DFT results

formula, symmetry, system, method, remark, result, lab value
TaWSe4, Cm, "sheet, 1 layer", PBE+D3(BJ), -, work function 5.3 eV, -
C3HfTa2, "P-3m1, no. 164", "neutral tantalum on the hafnium site (Ta(Hf)), 48-atom cell", DFT (PBEsol), -, density of states within about 0.4 eV of the Fermi level 0.270 states/eV per atom, -
γ-NOTa, -, -, rSCAN, -, calculated band gap 2.6 eV, "band gap 2.03 eV (powder, optical)"
CdGa4MgO8, "F-43m, no. 216", "neutral oxygen vacancy (V(O)) (next to 3 Ga and 1 Mg), 28-atom cell", DFT (PBEsol), -, mean outward shift of the defect site's first shell of neighbours -0.017 Å; largest shift of a host atom 0.040 Å, -
CoHfNi3Si4Zr, "P2, no. 3", -, DFT (PBE), doubtful: it includes the strain energy of another functional's geometry, energy of mixing from Co4HfZrSi4 and Ni4HfZrSi4 in the Cmmm structure 6.756 meV/atom, -
Al2In3N8ScY2, "Cmm2, no. 35", -, r2SCAN meta-GGA, doubtful: the cell and its end members may not have kept one structure, energy of mixing from Y2Sc3In3N8 and Y2Al3In3N8 in the Cmm2 structure 144.7 meV/atom, -
As4Eu3P2Zn6, "C2/m, no. 12", -, PBE+D3(BJ)+U, -, largest spin moment on one atom 6.715 μB, -
GaIn2P3(100), "Imm2, no. 44", 4.0 Å film, DFT (PBE), -, electron affinity 3.7 eV, -
C3NbTaW, "Imm2, no. 44", -, DFT (PBE), -, volume 11 Å³/atom, -
elpasolite-type AgCs2F6In(110), -, 6.4 Å film, DFT (PBEsol), -, ionization potential 6.3 eV, -
LiCuClBr, P3m1, -, PET-MAD-S 1.6 (machine-learned potential), -, shear modulus (Hill average) 9.80 GPa; Young's modulus (Hill average) 27.07 GPa; elastic constant C11 54.01 GPa; elastic constant C12 34.84 GPa; elastic constant C13 26.20 GPa; elastic constant C33 57.73 GPa, -
B2 AlNi(110), -, 16.4 Å film, DFT (PBE), -, work function 4.8 eV, "work function 4.81 eV (CsCl structure (B2), (110) face, photoemission low-energy cutoff)"
Ge2O6Sn, "C2/c, no. 15", -, PBE+D3(BJ), doubtful: it includes the strain energy of another functional's geometry, formation energy -1.5 eV/atom, -
rutile HfO2, P42/mnm, -, WC, -, calculated widest gap near the Fermi level 3.754 eV; calculated gap between filled and empty levels 3.754 eV, HfO2 (phase not stated): band gap 5.8 eV (approximate value)
Li4PbSe2I2, P4/mmm, "S substituting for I (8-fold site), 1 in 8", DFT (PBE), -, largest spin moment on one atom 0.060 μB, -
GeHfS8Zr2, "P-42m, no. 111", "neutral zirconium vacancy (V(Zr)), 24-atom cell, from the pure elements", revPBE, doubtful: it includes the strain energy of another functional's geometry, formation energy 7.2 eV, -
AlInN2(110), "I-42d, no. 122", 8.2 Å film, MACE-MPA-0 (machine-learned potential), -, surface energy 1.7 J/m2, -
TiW2, "Fmmm, no. 69", -, r2SCAN meta-GGA, doubtful: it includes the strain energy of another functional's geometry, formation energy 0.0 eV/atom, -
ORbTl(100), "P4/nmm, no. 129", 12.7 Å film, HSE06@PBE, -, calculated band gap 0.9 eV, -
M'-yttrium orthotantalate, -, "neutral native tantalum interstitial (Ta(i)), 24-atom cell", DFT (PBEsol), -, largest shift of a host atom 0.264 Å, -
AlN (aluminium nitride), "F-43m, no. 216", "(110) face, 6.2 Å film", BLYP, -, electron affinity 2.7 eV, "AlN (wurtzite, P63mc): electron affinity 1.9 eV (298 K)"
dhcp aluminium, -, "substitutional germanium (Ge(Al)) (site 1 of 2), under +2% of biaxial strain in the (0001) plane, 1 in 36", DFT (PBEsol), -, density of states within about 0.4 eV of the Fermi level 0.418 states/eV per atom, -
chalcopyrite lithium selenogallate(110), -, 6.2 Å film, r2SCAN meta-GGA, -, ionization potential 6.1 eV, -
LaMn2Si2(101), "I4/mmm, no. 139", 11.3 Å film, DFT (PBE), -, density of states within about 0.2 eV of the Fermi level 0.773 states/eV per atom; spin polarisation near the Fermi level -15.04 %; largest spin moment on one atom 2.866 μB, -